Calculated properties

compound, symmetry, functional, result, observed
LiCd₂InSe₄, Cm, HSEsol, "calculated smallest direct band-gap energy E_g,dir 1.63 eV; mass density 5.14 g cm⁻³; energy above the lowest-energy combination of other phases 18 meV atom⁻¹", -
Bi₂OS₂, P4/nmm, HSE06, "calculated smallest direct band-gap energy E_g,dir 1.31 eV", "band gap 0.99 eV (tetragonal layered, CeOBiS2 type, powder, diffuse reflectance)"
RbCr₂Cl₆, Cm, r2SCAN+U+rVV10, "calculated smallest direct band-gap energy E_g,dir 0.86 eV", -
NaMn₂SbPo, I4₁md, r²SCAN, "calculated smallest direct band-gap energy E_g,dir 1.27 eV", -
LaHgF₅, P6̄m2, HSE06, "calculated smallest direct band-gap energy E_g,dir 4.00 eV", -
SrReN₃, R3m, HSE06, "calculated smallest direct band-gap energy E_g,dir 2.72 eV", -
RbNa2Zn3As3, P63/mmc, HSE06, "calculated smallest direct band-gap energy E_g,dir 1.16 eV", -
high-temperature hexagonal barium aluminate, -, HSE06, "calculated smallest direct band-gap energy E_g,dir 5.77 eV", "BaAl2O4 (P63): optical gap 6.5 eV (roughly, at 10 K, by ultraviolet excitation spectroscopy, on a powder)"
SrIn₂Se₄, Cccm, HSE06, "calculated smallest direct band-gap energy E_g,dir 2.70 eV", -
RaCeO3, Imma, HSE06, "calculated smallest direct band-gap energy E_g,dir 4.09 eV", -
KLu₂SbTe₂, P3̄m1, HSE06, "calculated smallest direct band-gap energy E_g,dir 2.12 eV", -
BiRhS, P2₁3, HSE06, "calculated smallest direct band-gap energy E_g,dir 1.31 eV", -